CoO2H (P63/mmc): calculated and measured properties

### Volume
| source | value | notes |
|---|---|---|
| r2SCAN+rVV10 | 7.51 Å³/atom | calculated |
| PBE | 7.8 Å³/atom | calculated |
| expt. | 7.77 Å³/atom | diffraction |

### Density
| source | value | notes |
|---|---|---|
| r2SCAN+rVV10 | 5.08 g/cm³ | calculated |
| PBE | 4.89 g/cm³ | calculated |
| expt. | 4.912 g/cm³ | heterogenite, calculated from X-ray cell |